Simulation summary

RbKSe3 (P1), Te-on-Se substitution (site 2 of 4), on 1 of 18 sublattice sites / PBEsol / unit-cell edge length a: 6.596 Å / b-axis length: 6.593 Å / cell length c: 7.594 Å / average nearest-neighbor distance at the doped site: 2.633 Å / relative variation of the volume per atom: 1.628 %
Ba2SrTi3O9 (Pmm2) / PBE / unit-cell edge length a: 3.964 Å / b-axis length: 11.89 Å / cell length c: 4.135 Å
MoSi2-type FeAl2 (I4/mmm) / PBEsol / unit-cell edge length a: 2.971 Å / cell length c: 8.478 Å [experimental value: a = 3.031, c = 8.496 Å (powder XRD)]
Mg3CdZn2O6 (Cm) / PBEsol / unit-cell edge length a: 17.32 Å / b-axis length: 3.307 Å / cell length c: 5.248 Å / mass per unit volume: 4.554 g/cm^3 / mean NN distance: 1.984 Å / conventional unit cell angle β: 90.32 °
Sc4InN5 (R-3m), Ca substituting for Sc (site 2 of 2), 8.33% Ca / LDA / unit-cell edge length a: 3.190 Å / cell length c: 38.69 Å / ⟨dNN⟩ (dopant site, 6-fold coordination): 2.340 Å / relative variation of the volume per atom: 1.582 %
defect chalcopyrite HgGa2Se4 (I-4), Bi substituting for Se, 5% Bi / r2SCAN / unit-cell edge length a: 5.843 Å / cell length c: 10.92 Å / ⟨dNN⟩ (dopant site, 3-fold coordination): 2.739 Å / relative variation of the volume per atom: 1.828 %
ordered TiPtGe0.5Si0.5 (Pmn2_1) / r2SCAN / unit-cell edge length a: 3.836 Å / b-axis length: 6.398 Å / cell length c: 7.429 Å
ordered AgGaTe0.5Se1.5 (Fmm2), Pb-on-Ga substitution, on 1 of 8 sublattice sites / r2SCAN / unit-cell edge length a: 8.188 Å / b-axis length: 8.210 Å / cell length c: 12.74 Å / ⟨dNN⟩ (dopant site, 4-fold coordination): 2.973 Å / relative variation of the volume per atom: 2.189 %
Y2ScGaN4 (Cm) / PBEsol / unit-cell edge length a: 10.77 Å / b-axis length: 3.249 Å / cell length c: 5.787 Å / mass per unit volume: 5.757 g/cm^3 / mean NN distance: 2.170 Å / conventional unit cell angle β: 97.01 °
ordered Ga0.5Al0.5As (P1), Pb-on-Al substitution (site 1 of 3), on 1 of 6 sublattice sites / PBE / unit-cell edge length a: 4.109 Å / b-axis length: 7.122 Å / cell length c: 10.88 Å / ⟨dNN⟩ (dopant site, 4-fold coordination): 2.753 Å / relative variation of the volume per atom: 3.994 %
VO2(R) / PBEsol / unit-cell edge length a: 4.536 Å / cell length c: 2.802 Å [experimental value: a = 4.54 Å (rutile, X-ray diffraction)]
NbWS4 (P-6m2), P-on-S substitution (next to 3 W), doped with 2.78% phosphorus / PBE+D3(BJ) / unit-cell edge length a: 3.229 Å / cell length c: 11.94 Å / ⟨dNN⟩ (dopant site, 3-fold coordination): 2.429 Å / relative variation of the volume per atom: -0.163 %
InGaNSb (P3m1), Sn-on-Ga substitution, doped with 11.1% tin / PBEsol / unit-cell edge length a: 3.901 Å / cell length c: 6.624 Å / average nearest-neighbor distance at the doped site: 2.122 Å / relative variation of the volume per atom: 1.864 %
ZnN2O6 (Pa-3), Ga substituting for Zn, 1 in 4 / PBEsol / unit-cell edge length a: 7.450 Å / ⟨dNN⟩ (dopant site, 6-fold coordination): 2.002 Å / relative variation of the volume per atom: -1.781 %
Bi2RuFeO6 (R3), Pb-on-Fe substitution, on 1 of 4 sublattice sites / PBEsol (remark: not the ground state) / unit-cell edge length a: 5.698 Å / cell length c: 13.32 Å / ⟨dNN⟩ (dopant site, 6-fold coordination): 2.386 Å / relative variation of the volume per atom: 3.178 %
ordered Mg0.125Zn0.875O (Amm2) / r2SCAN / unit-cell edge length a: 3.224 Å / b-axis length: 12.88 Å / cell length c: 9.090 Å
zinc-blende InSb (F-43m) / PBEsol / unit-cell edge length a: 6.498 Å / mass per unit volume: 5.727 g/cm^3 / mean NN distance: 2.814 Å / average bond length from Sb to its 4 closest atoms: 2.814 Å [experimental value: a = 6.479 Å (cubic), density = 5.7751 g/cm³ (zincblende, 300 K)]
cubic BaF2 (Fm-3m), Sr substituting for Ba, 1 in 8 / r2SCAN / unit-cell edge length a: 6.140 Å / ⟨dNN⟩ (dopant site, 8-fold coordination): 2.573 Å / relative variation of the volume per atom: -2.268 %
W2MoGe2Si4 (Cm) / PBEsol / unit-cell edge length a: 8.563 Å / b-axis length: 3.231 Å / cell length c: 9.725 Å
InAl3C3 (P-6m2), N-on-C substitution (4-fold site), on 1 of 12 sublattice sites / PBEsol / unit-cell edge length a: 3.385 Å / cell length c: 9.439 Å / ⟨dNN⟩ (dopant site, 4-fold coordination): 2.028 Å / relative variation of the volume per atom: -1.008 %
Ni6MoSi6 (P6/mmm) / PBE / unit-cell edge length a: 4.877 Å / cell length c: 7.523 Å / mass per unit volume: 6.607 g/cm^3 / mean NN distance: 2.376 Å / minimum interatomic distance: 2.347 Å
TiAl (C2/m), Mg-on-Ti substitution, on 1 of 18 sublattice sites / r2SCAN / unit-cell edge length a: 10.12 Å / b-axis length: 2.957 Å / cell length c: 4.757 Å / ⟨dNN⟩ (dopant site, 12-fold coordination): 2.880 Å / relative variation of the volume per atom: 0.654 %
Mg3Au, (0001) surface slab, with a thickness of about 8 Å / PBE / unit-cell edge length a: 4.712 Å / mean NN distance: 2.779 Å / out-of-plane distance between the outermost atoms: 6.908 Å
GaAl2P3 (P3m1) / PBEsol / unit-cell edge length a: 3.861 Å / cell length c: 9.456 Å